SnTiBa$_{4}$O$_{8}$ (space group No. 12) was studied in WC, where its V/N equals 15.7 Å³ per atom.

Ta$_{2}$O$_{5}$ (space group No. 65) was studied in PET-OMAD-S (machine-learned potential), where its V/N equals 13.8 Å³ per atom. In experiments on Ta2O5 (Pmmm), the volume is 12.73 Å³/atom (diffraction).

PdNi (space group No. 123) (P4/mmm chemical order, 22% hetero-pairs) was studied in GGA-PBEsol, where its V/N equals 12.5 Å³ per atom.

Within DFT-LDA, β-tin Ge (space group No. 141) is found to have a V/N of 17.9 Å³ per atom. In experiments on Ge (Fd-3m), the volume is 22.63 Å³/atom (298 K, diffraction).

Within GGA-PBEsol, MgZn2-type Al$_{2}$Hf ((0001) plane strained biaxially by +2%) is found to have a V/N of 17.5 Å³ per atom.

wurtzite CuCl (space group No. 186) ((0001) plane strained biaxially by +3%) was studied in GFN1-xTB (tight binding), where its V/N equals 21.4 Å³ per atom. When unstrained CuCl (P63mc) is measured, the volume is 21.25 Å³/atom (diffraction).

Within GGA-PBEsol, CuRuRhNi (space group F-43m) is found to have a V/N of 12.4 Å³ per atom.

Cu$_{5}$Ni$_{3}$ (space group No. 10) ((010) plane strained biaxially by -0.75%) was studied in GGA-PBE, where its V/N equals 11.4 Å³ per atom.

Within PET-OMat-S (machine-learned potential), Co$_{3}$ScC (space group No. 221) is found to have a V/N of 11.0 Å³ per atom.

Within PET-OMat-S (machine-learned potential), Ta3S4 (space group C2/m) is found to have a V/N of 17.5 Å³ per atom.

rock-salt LiCl was studied in SevenNet-0 (machine-learned potential), where its V/N equals 16.9 Å³ per atom. In experiments on it, the volume is 17.00 Å³/atom (diffraction).

Sn$_{2}$Co$_{3}$Ag$_{3}$ (space group No. 160) (ferromagnetic configuration) was studied in GGA-PBE, where its V/N equals 15.9 Å³ per atom.